With DFT-PBEsol, we obtain for tetragonal FeMnCdPb (space group #99) (under an applied pressure of 6 GPa) a volume of 16 Å³ per atom.
With vdW-DF-C09, we obtain for rhombohedral Zn3In2 (space group #166) a volume of 20 Å³ per atom.
With CHGNet 0.3.0 (machine-learned potential), we obtain for hexagonal gallium monophosphide (biaxial ε_∥ = -2%, (10-10) plane) a volume of 21 Å³ per atom. Experimentally, unstrained GaP (F-43m) has a volume of 20.24 Å³/atom (diffraction).
With DFT-PBE, we obtain for MgZn3O4 (space group P3m1) (-0.5% biaxial strain in the (0001) plane) a volume of 12 Å³ per atom.
With MACE-MPA-0 (machine-learned potential), we obtain for RbNbO3 (space group Pm-3m) a volume of 14 Å³ per atom. As measured, RbNbO3 (P-1) has a volume of 17.24 Å³/atom (diffraction).
Calculations on elemental ruthenium with revTPSS yield a volume of 13 Å³ per atom. Experimentally, it has a volume of 13.55 Å³/atom (diffraction).
With PET-MAD-S 1.6 (machine-learned potential), we obtain for rhombohedral Pb5C4Ge (space group #160) a volume of 21 Å³ per atom.
Calculations on tetragonal CsLiSnN2 (space group #115) (biaxial ε_∥ = +1%, (001) plane) with PET-OMat-S (machine-learned potential) yield a volume of 20 Å³ per atom.
Calculations on trigonal TiTaNb2N4 (space group #156) (biaxial ε_∥ = -1.5%, (0001) plane) with PET-MAD-S 1.6 (machine-learned potential) yield a volume of 10 Å³ per atom.
Calculations on 2H-metallic silver with SCC-DFTB (tight binding) yield a volume of 19 Å³ per atom. When Ag (P63/mmc) is measured, the volume is 17.81 Å³/atom (diffraction).
With CHGNet 0.3.0 (machine-learned potential), we obtain for delta′-dititanium nitride (under an applied pressure of 5 GPa) a volume of 12 Å³ per atom. In experiments on Ti2N (I41/amd) at ambient pressure, the volume is 12.58 Å³/atom (diffraction).
With DFT-PBE, we obtain for orthorhombic ordered Sn0.5Si0.5O2 (space group #47) a volume of 10 Å³ per atom.
Calculations on cubic CaMg4Y (space group #216) with DFT-PBEsol yield a volume of 26 Å³ per atom.
Calculations on Ga4SbAs3 (space group P-43m) with RPBE+D3 yield a volume of 25 Å³ per atom.
Calculations on monoclinic TaVO5 (space group #6) (under an applied pressure of 6 GPa) with DFT-PBE yield a volume of 12 Å³ per atom. As measured, TaVO5 (Pnma) at ambient pressure has a volume of 16.19 Å³/atom (diffraction).
Calculations on monoclinic LaScHf2O7 (space group #5) with CHGNet 0.3.0 (machine-learned potential) yield a volume of 16 Å³ per atom.